Computed values

Sc4SbTe4 in C2/m, -2% uniaxial strain along [001] by DFT-PBEsol -> volume 26.3 Å^3/atom
orthorhombic Pd5Ag2Cu2Sn3 in Imm2, +2.4% uniaxial deformation along [001] by DFT-r2SCAN -> volume 16.4 Å^3/atom
zircon-type YVO4, (100)-plane biaxial strain: -2% by DFT-PBEsol -> volume 12.7 Å^3/atom; vs experiment: unstrained YVO4 (I41/amd): volume 13.28 Å³/atom (diffraction)
ilmenite NiTiO3 in R-3, +2% uniaxial deformation along [0001] by DFT-r2SCAN -> volume 10.1 Å^3/atom; vs experiment: unstrained NiTiO3 (R-3): volume 10.08 Å³/atom (diffraction)
orthorhombic Na2Pt3O4 in Immm by DFT-PBEsol -> volume 12.6 Å^3/atom
rhombohedral Al7PAs2Sb4 in R3m, under an applied pressure of 6 GPa by DFT-r2SCAN -> volume 24.2 Å^3/atom
cubic MgNbFe2 in Fm-3m by DFT-PBEsol -> volume 13.2 Å^3/atom
Ca2LaInS4 in P2/m, -2.4% biaxial strain in the (001) plane by SCAN+rVV10 -> volume 24.7 Å^3/atom
CdHg3S4 in I-42m by Stillinger-Weber (force field) -> volume 25.1 Å^3/atom
RbTlCu2F6 in I422, at 4 GPa by DFT-PBEsol -> volume 12.9 Å^3/atom
monoclinic Co5Ir2 in C2/m by PET-OMat-S (machine-learned potential) -> volume 11.8 Å^3/atom
tetragonal Hg2SiS4 in I-42m by DFT-PBEsol -> volume 24.1 Å^3/atom
rhombohedral MgB2GeO6 in R-3, under an applied pressure of 8 GPa by DFT-PBEsol -> volume 8.4 Å^3/atom
trigonal Al5InP2As4 in P3m1, +2% uniaxial deformation along [1-100] by DFT-PBEsol -> volume 23.1 Å^3/atom
hexagonal Sn2GePb in P-6m2, (10-10)-plane biaxial strain: -1.6% by SevenNet-0 (machine-learned potential) -> volume 34.8 Å^3/atom
trigonal Mg6S2SeTe3 in P3m1 by DFT-r2SCAN -> volume 28.4 Å^3/atom